Simulation summary

With DFT (r2SCAN), we obtain for NaCl-type sodium hydride a calculated least direct gap of 5.28 eV.
Calculations on LiCN (Pmmn) with hybrid DFT (HSE06) yield a calculated least direct gap of 6.57 eV.
Calculations on dimagnesium silicate (Cmc2₁, #36) with hybrid DFT (HSE06) yield a calculated least direct gap of 6.79 eV, a density of 3.86 g/cm³ and an energy above competing phases of 210 meV/atom. When Mg2SiO4 (forsterite, Pnma) is measured, the band gap is 8.4 eV (single crystal) and the density is 3.222 g/cm³ (298 K, specific gravity).
With hybrid DFT (HSE06), we obtain for Ba₂PbZrO₆ (R3̄, #148) a calculated least direct gap of 3.82 eV and a calculated band gap with spin-orbit coupling of 3.76 eV.
With hybrid DFT (HSE06), we obtain for CsRbSeO₃ (P3̄m1, #164) a calculated least direct gap of 5.75 eV and a calculated band gap with spin-orbit coupling of 5.56 eV.
Calculations on Cu3VO4 (I-42m) with hybrid DFT (HSE06) yield a calculated least direct gap of 2.00 eV. Experiment gives it an optical gap of 1.17 eV (roughly, at an unstated temperature, by diffuse reflectance, on a powder).
With hybrid DFT (HSE06), we obtain for Ce3O2N2Te (P-4m2) a calculated least direct gap of 1.50 eV.
Calculations on monoclinic lithium metatitanate with r2SCAN+rVV10 yield a calculated least direct gap of 3.73 eV.
With hybrid DFT (HSE06), we obtain for Na₂S₄O₆·2H₂O (C2, #5) a calculated least direct gap of 4.94 eV.
With hybrid DFT (HSE06), we obtain for CrSeI (F4̄3m, #216) a calculated least direct gap of 1.83 eV.
Calculations on NaZnPS₄ (I4̄, #82) with hybrid DFT (HSE06) yield a calculated least direct gap of 3.47 eV.
With DFT (PBEsol), we obtain for BaTlGeH (P3m1, #156) a calculated least direct gap of 0.46 eV.
Calculations on PbBi₂O₄ (Cmc2₁, #36) with DFT (PBE) yield a calculated least direct gap of 2.00 eV.
Calculations on Hg₂Sn₃S₈ (R3̄m, #166) with hybrid DFT (HSE06) yield a calculated least direct gap of 1.59 eV.
With hybrid DFT (HSE06), we obtain for terbium orthoniobate (C2/c, #15) (remark: 4f levels left out) a calculated least direct gap of 5.38 eV.
With hybrid DFT (HSE06), we obtain for KAlH4 (Cmcm) a calculated least direct gap of 3.49 eV.
With hybrid DFT (HSE06), we obtain for Hg₃SiF₆ (C2/m, #12) a calculated least direct gap of 3.12 eV.
With DFT (r2SCAN), we obtain for Cs₂LiPS₄ (Imm2, #44) a calculated least direct gap of 3.15 eV.
With hybrid DFT (HSE06), we obtain for Mg₂PaN₃ (C2/m, #12) a calculated least direct gap of 3.30 eV.
With hybrid DFT (HSE06), we obtain for BaGa₂Te₄ (I4̄, #82) a calculated least direct gap of 2.38 eV.
Calculations on copper chromium diselenide (R3m, #160) with hybrid DFT (HSE06) yield a calculated least direct gap of 1.74 eV and a density of 5.88 g/cm³.
Calculations on NaCdP (Pnma, #62) with HSE06+D3 yield a calculated least direct gap of 1.13 eV, a density of 4.70 g/cm³ and an energy above competing phases of -96 meV/atom.
Calculations on Cs₂Zn₁₀P₃Br₁₃ (Cm, #8) with hybrid DFT (HSE06) yield a calculated least direct gap of 3.24 eV.
Calculations on NaAlF4 (C2/m) with DFT (r2SCAN) yield a calculated least direct gap of 7.44 eV.
With hybrid DFT (HSE06), we obtain for Hg₂S₃O₁₀ (P2/c, #13) a calculated least direct gap of 4.56 eV.
Calculations on Tl₂BaF₄ (I4/mmm, #139) with hybrid DFT (HSE06) yield a calculated least direct gap of 4.86 eV.
Calculations on Na₂Si(O₂)₃ (P321, #150) with hybrid DFT (HSE06) yield a calculated least direct gap of 4.43 eV.
With DFT (PBEsol), we obtain for sodium yttrium oxide (R3̄m, #166) a calculated least direct gap of 4.38 eV.
Calculations on Rb₂Pt₃Se₄ (Fmmm, #69) with r2SCAN+rVV10 yield a calculated least direct gap of 1.32 eV.
With hybrid DFT (HSE06), we obtain for lanthanum gallium oxide (P4/mbm, #127) a calculated least direct gap of 4.99 eV. When LaGaO3 (orthorhombic perovskite, Pnma) is measured, the band gap is 4.4 eV.
With hybrid DFT (HSE06), we obtain for potassium cyanide (Imm2, #44) a calculated least direct gap of 7.55 eV.
Calculations on Pb₂InNb₃O₁₀ (Pmc2₁, #26) with DFT (r2SCAN) yield a calculated least direct gap of 1.41 eV.